Computed values

formula & space group & case & measured & theory & remark & vacuum work function [eV] \\
\hline
Ru2TiSi & - & (110) slab, thickness ≈ 15 Å, Pb substituted for the outermost Si & - & vdW-DF3-opt2 & - & 4.36 \\
tetragonal Pd2Co & I4/mmm, tetragonal & (001) surface, 5.5 Å thick film & - & SOGGA & - & 4.79 \\
tetragonal Zr2Sb & I4/mmm, tetragonal & (100) surface, 8.2 Å thick film & - & HSE06 & - & 3.70 \\
tetragonal PtFeSc2 & P4/mmm, tetragonal & (110) surface, 4.5 Å thick film & - & mBEEF & - & 3.21 \\
MnP-type IrSi & Pnma & (010) surface, 4.9 Å film & IrSi (Pnma): work function 5.08 eV (photoemission in UHV) & PBEsol & - & 5.09 \\
Al3PdIr2Zr3 & - & (10-10) slab, around 12 Å in thickness, indices relative to the ordered structure's axes, outermost Zr exchanged for Ta & - & optPBE-vdW & - & 4.74 \\
CoAg2Al2 & I4mm & (100) surface, 11.8 Å film & - & PBEsol & - & 4.38 \\
tetragonal RuCaBN & P4/nmm, tetragonal & (100) surface, 7.1 Å thick film & - & v2-sregTM & - & 3.69 \\
ZrNbSe4 & P2/m & sheet, 2 layers & - & rev-vdW-DF2 & - & 5.28 \\
hexagonal titanium ditelluride & P63mc, hexagonal & nanosheet, 4-layer stack & TiTe2 (1T-CdI2 type, P-3m1): work function 5.5 eV ((001) face, very-low-energy electron diffraction) & HSE06+D3(BJ) & doubtful: the result may have an error that comes from the set-up or the analysis & 4.80 \\
NiBaGe & - & (001) slab, ~8 Å thick, indexed on the ordered crystal's axes & - & r2SCAN & - & 4.07 \\
trigonal Ga2CuNi3Zr2 & P3m1, trigonal & (11-20) surface, 4.1 Å thick film & - & r2SCAN+rVV10 & - & 4.38 \\